{"formula": "TaVO₅", "sg": "I4mm, no. 107", "case": "at 12 GPa", "xc": "r2SCAN", "theoretical band gap [eV]": 0.63}
{"formula": "ScAlN₂", "sg": "R-3m, no. 166", "case": "+2.4% biaxial strain in the (10-10) plane", "xc": "MACE-MPA-0 (machine-learned potential)", "energy relative to the unstrained cell [meV/atom]": 15.29, "mean in-plane stress, positive in tension [GPa]": 9.789}
{"formula": "Pb2ZrTiO6", "sg": "Amm2", "case": "+2% uniaxial strain along [100], other dimensions held", "xc": "vdW-DF-C09", "electron effective mass [electron masses]": 0.31}
{"formula": "Rb2MoO4", "sg": "C2/m", "case": "+3% uniaxial strain along [100], other dimensions held", "xc": "PBE", "remark": "doubtful", "electron effective mass [electron masses]": 2.00}
{"formula": "CuScO₂", "sg": "P-6m2, no. 187", "case": "at 7.5 GPa", "xc": "PBEsol", "volume [Å³ per atom]": 11.5, "experiment": "CuScO2 (P63/mmc) at ambient pressure: volume = 12.79 Å³/atom (250 K, diffraction)"}
{"formula": "Ti₃V₂N₅", "sg": "R-3m, no. 166", "case": "at 20 GPa", "xc": "AM05", "theoretical band gap [eV]": 0.00}
{"formula": "TiTa₂NbC₄", "sg": "R3m, no. 160", "xc": "PBEsol", "density of states within about 0.2 eV of the Fermi level [states/eV per atom]": 0.313}
{"formula": "HfSn₂S₆", "case": "atomically thin sheet", "xc": "PBE", "theoretical band gap [eV]": 1.04}
{"formula": "CdZnBr₄", "case": "atomically thin sheet", "xc": "MS2", "electron affinity [eV]": 3.27}
{"formula": "GeSi₂N₄", "sg": "Pm, no. 6", "xc": "HSE06@PBE", "theoretical smallest direct gap [eV]": 5.163}
{"formula": "L12 LaPb₃", "sg": "Pm-3m, no. 221", "xc": "PBE", "lattice constant a [Å]": 4.978, "density [g/cm³]": 10.24, "mean distance to the nearest neighbour [Å]": 3.520, "experiment": "a = 4.941 Å (diffraction)"}
{"formula": "TaWCN", "sg": "P31m, no. 157", "xc": "PBEsol", "theoretical band gap [eV]": 0.00}